First-principles data

With HSEsol, we obtain for WPt3In2 [P4/mmm, tetragonal] a volume of 16 Å3/atom.
Calculations on ZrHf2S2Se4 [P3m1, trigonal] with r2SCAN+D3(BJ)+SOC yield a volume of 24 Å3/atom.
With r²SCAN, we obtain for Pb2O3 (dilead trioxide) [P21/c, monoclinic] (+3% uniaxial strain parallel to [100]) a volume of 16 Å3/atom. Experimentally, unstrained Pb2O3 (P21/c) has a volume of 15.28 Å³/atom (diffraction).
With SevenNet-0 (machine-learned potential), we obtain for Hf3C2P [P-3m1, trigonal] a volume of 14 Å3/atom.
With PET-MAD-S 1.6 (machine-learned potential), we obtain for CaSn4 [I4/mmm, tetragonal] a volume of 30 Å3/atom.
Calculations on CaCoRuGe2 [I-4m2, tetragonal] with MACE-MPA-0 (machine-learned potential) yield a volume of 18 Å3/atom.
With GGA-PBEsol, we obtain for Ba2PdH4 [I4/mmm] a volume of 17 Å3/atom.
Calculations on YAgSn [P-6m2] with r²SCAN yield a volume of 24 Å3/atom.